DFT results

crystal & symmetry & system & method & remark & calculated bandgap energy [eV] & measured \\
\hline
HfZnIn$_{2}$ & #123 & - & HSE06 & - & 0.00 & - \\
HfAlSi & P-62m & - & SG4 & - & 0.00 & - \\
TiTa3Si2 & Fmm2 & +1.5% biaxial strain in the (001) plane, other dimensions held & optB88-vdW & - & 0.00 & - \\
Cu$_{5}$In & #12 & (001) in-plane biaxial strain of +3%, no out-of-plane cell relaxation & HSE06 & - & 0.00 & - \\
TiPtS$_{2}$Se$_{2}$ & #12 & fixed SnPtS$_{2}$Se$_{2}$ cell & r2SCAN+rVV10 & - & 0.19 & - \\
MgCd$_{2}$Sn & #123 & fixed MgAg$_{2}$Sn cell & r2SCAN & - & 0.00 & - \\
FePtSi$_{2}$ & #123 & - & SCAN & - & 0.00 & - \\
Ca$_{2}$BiSbO$_{6}$ & #148 & - & HSE06 & - & 3.76 & - \\
SbGaF$_{6}$ & #148 & - & optB88-vdW & - & 4.02 & - \\
AuRhSe2 & R-3m & - & MGGAC & - & 0.88 & - \\
GaSiTe$_{3}$ & #12 & - & MVS & - & 0.87 & - \\
CsKS$_{2}$ & #44 & fixed CsRbS$_{2}$ cell & HSE06 & - & 2.81 & - \\
Ge$_{2}$SeTe & #166 & - & PBEsol & doubtful: the gap is so narrow that the bands may be crossed or inverted & 0.12 & - \\
Hf2TaV3N6 & R32 & on the lattice of Hf2TaNb3N6 & PBEsol & - & 0.00 & - \\
ruthenium aluminide & #10 & - & LDA (VWN) & - & 0.00 & RuAl (Pm-3m): band gap = 0 eV (metallic, no gap) \\
K2Te & Fm-3m & +1.5% uniaxial strain along [001] & MN12-SX & - & 2.18 & - \\
RbCsSc$_{2}$Se$_{4}$ & #187 & - & LDA (VWN) & - & 1.25 & - \\
Ti2WMoS2Se6 & Pmm2 & +1% biaxial strain in the (010) plane & HISS+SOC & - & 0.00 & - \\
Y2HfN3 & C2/m & - & PBEsol & - & 0.00 & - \\
CsPbIrH$_{6}$ & #156 & - & HSE06 & - & 2.93 & - \\
NbTaCN & #157 & - & HSEsol & - & 0.00 & - \\
Sr$_{2}$AlAsO$_{6}$ & #225 & +2% [111] uniaxial strain, lateral dimensions fixed & HSE03 & - & 2.72 & - \\
AlB2AsPSb & Cm & - & HISS & - & 1.29 & - \\
Ba2SrMgO & P4/mmm & - & OFR2 & - & 0.00 & - \\
LiCu$_{3}$ & #221 & - & HSEsol & - & 0.00 & - \\
dititanium carbide & #164 & - & r2SCAN+SOC & - & 0.00 & - \\
TeAsCl & #186 & - & r2SCAN+D3(BJ) & - & 1.29 & - \\
TeSe$_{3}$O & #1 & biaxial ε$_{∥}$ = -2%, (010) plane & HSE06 & - & 2.12 & - \\
CaWO4 & I41/a & +1% uniaxial strain along [001] & HSE06 & - & 5.83 & - \\
Sc$_{3}$NiCu$_{2}$ & #65 & under 8 GPa pressure & HSE06 & - & 0.00 & - \\
LaCuSi$_{2}$ & #166 & - & LDA & - & 0.00 & - \\
NbNi & P21/m & on the lattice of MoNi & PBEsol & - & 0.00 & - \\